DFT results

When Al6Ti [C2/m] is calculated with HSEsol, the DOS within ~0.2 eV of E_F is 0.513 states/eV per atom.
We ran PBEsol+SOC on the (100) surface of AmOCl [P4/nmm] (9.9 Å film) (remark: doubtful: differences from other cells or methods may come from unequal k-meshes, smearings or other settings) and found that its DOS within ~0.2 eV of E_F is 1.083 states/eV per atom and its maximum absolute site-resolved orbital moment m_orb is 1.779 μ_B.
We ran OFR2 on AuBa2Cu [R3m] and found that its DOS within ~0.2 eV of E_F is 0.679 states/eV per atom and its average band velocity magnitude at E_F is 3.436 10⁵ m/s.
When the MgO4Ru(001) surface [P2_1/c] (d_slab = 7.5 Å) is calculated with r²SCAN, the DOS within ~0.2 eV of E_F is 0.799 states/eV per atom.
We ran vdW-DF3-opt2 on a two-dimensional structure of AgF12P2 [P-1] (2-layer) (remark: doubtful: the average over energy may be far from the value at the Fermi level itself, and can even change the other way) and found that its DOS within ~0.2 eV of E_F is 0.369 states/eV per atom.
When the GaRu4Sc5(110) surface [P4/mmm] (d_slab = 9.1 Å) is calculated with vdW-DF2, the DOS within ~0.2 eV of E_F is 0.821 states/eV per atom.
We ran GGA-PBEsol on the (0001) surface of CoTiO3 [R-3] (9.2 Å film) and found that its DOS within ~0.2 eV of E_F is 0.701 states/eV per atom, its spin polarization near the Fermi level is -100 % and its largest atomic spin magnetic moment is 2.549 μ_B.
We ran r2SCAN+rVV10 on the Co2Cu5(001) surface [C2/m] (d_slab = 7.6 Å) and found that its DOS within ~0.2 eV of E_F is 0.542 states/eV per atom, its spin polarization near the Fermi level is -44.29 % and its largest atomic spin magnetic moment is 2.061 μ_B.
We ran AM05 on the (11-20) surface of Hf2CBi [P63/mmc] (3.4 Å film) and found that its DOS within ~0.2 eV of E_F is 0.353 states/eV per atom.
We ran optPBE-vdW on the Al4Pd5Ta(110) surface [P4/mmm] (d_slab = 6.3 Å) and found that its DOS within ~0.2 eV of E_F is 0.415 states/eV per atom.
We ran GGA-PBEsol on the Pd3Ti2(100) surface [Cmcm] (d_slab = 7.0 Å) and found that its DOS within ~0.2 eV of E_F is 1.300 states/eV per atom.
We ran HSE on the CrB-type GeSr(001) surface [Cmcm] (d_slab = 6.2 Å) and found that its DOS within ~0.2 eV of E_F is 1.021 states/eV per atom.
When the In2Se(0001) surface [P6_3/mmc] (d_slab = 11.3 Å) is calculated with r²SCAN, the DOS within ~0.2 eV of E_F is 0.240 states/eV per atom.
When the RuTi2(010) surface [Cmcm] (d_slab = 19.8 Å) is calculated with BEEF-vdW, the DOS within ~0.2 eV of E_F is 1.021 states/eV per atom.
We ran BEEF-vdW on the (110) surface of Ta5Mo4Ni [P4/mmm] (9.0 Å film) and found that its DOS within ~0.2 eV of E_F is 0.844 states/eV per atom.
When the MgNi4P2(11-20) surface [R-3m] (d_slab = 3.8 Å) is calculated with HSE, the DOS within ~0.2 eV of E_F is 0.372 states/eV per atom.
As measured, Fe2La2O3S2 (I4/mmm) has an ordered moment of 3.3 μB (anti-Sr2MnO2Mn2Sb2 type, tetragonal, for Fe, 1.8 K, neutron powder diffraction). We ran r²SCAN on Fe2La2O3S2 [I4/mmm] and found that its DOS within ~0.2 eV of E_F is 0.251 states/eV per atom, its spin polarization near the Fermi level is -99.79 % and its largest atomic spin magnetic moment is 3.437 μ_B.
When the Ag4ScY(100) surface [Cmmm] (d_slab = 5.1 Å) is calculated with HSE, the DOS within ~0.2 eV of E_F is 0.624 states/eV per atom.
We ran r²SCAN on the Hf3Pd2Ti(110) surface [P4mm] (d_slab = 4.6 Å) and found that its DOS within ~0.2 eV of E_F is 1.028 states/eV per atom.
We ran HSE03 on the Rh2Y2Zn(010) surface [Immm] (d_slab = 5.8 Å) (remark: doubtful) and found that its DOS within ~0.2 eV of E_F is 0.395 states/eV per atom.
When the GeSi2Ti2V(010) surface [Cmmm] (d_slab = 12.8 Å) is calculated with LDA, the DOS within ~0.2 eV of E_F is 0.667 states/eV per atom.
We ran r²SCAN on the BiCuSr(11-20) surface [R3m] (d_slab = 4.6 Å) and found that its DOS within ~0.2 eV of E_F is 0.103 states/eV per atom.
When BCo6Sn2 [Fm-3m] is calculated with GGA-PBEsol, the DOS within ~0.2 eV of E_F is 1.023 states/eV per atom, the spin polarization near the Fermi level is 4.43 %, the arithmetic mean of the Voigt and Reuss shear moduli is 109.8 GPa, the VRH-averaged elastic modulus E is 279.4 GPa, the C11 is 332.0 GPa and the C12 is 141.5 GPa.
We ran r2SCAN+SOC on the Hf2Mg3N6Ta(100) surface [C2/m] (d_slab = 6.6 Å) and found that its DOS within ~0.2 eV of E_F is 0.205 states/eV per atom.
When the (10-11) surface of La6NbO12 [R-3] (13.2 Å film) is calculated with HSE, the DOS within ~0.2 eV of E_F is 0.297 states/eV per atom.
When the Co6HfZn5(010) surface [Cmmm] (d_slab = 12.2 Å) is calculated with BEEF-vdW, the DOS within ~0.2 eV of E_F is 1.155 states/eV per atom.
We ran BEEF-vdW on a (11-20)-oriented film of KTe2Zr (slab thickness of about 8 Å, indexed in the ordered cell, K atoms nearest the surface replaced with Cs) and found that its DOS within ~0.2 eV of E_F is 0.586 states/eV per atom.
When a (0001)-oriented film of Al (approx. thickness 14 Å, In instead of the outermost Al) is calculated with GGA-PBEsol (remark: doubtful), the DOS within ~0.2 eV of E_F is 0.472 states/eV per atom.
We ran MVS on the PdTiZr(110) surface [P4/mmm] (d_slab = 9.0 Å) and found that its DOS within ~0.2 eV of E_F is 1.028 states/eV per atom.
When the AgMgSn2Sr(100) surface [I-4m2] (d_slab = 9.2 Å) is calculated with HSE (remark: doubtful), the DOS within ~0.2 eV of E_F is 0.276 states/eV per atom.
We ran mBEEF on the Al2HfTi2(100) surface [P4/mbm] (d_slab = 11.1 Å) and found that its DOS within ~0.2 eV of E_F is 1.069 states/eV per atom.
We ran GGA-PBEsol on the AsNi2Sn(001) surface [Pmmn] (d_slab = 19.5 Å) and found that its DOS within ~0.2 eV of E_F is 0.580 states/eV per atom.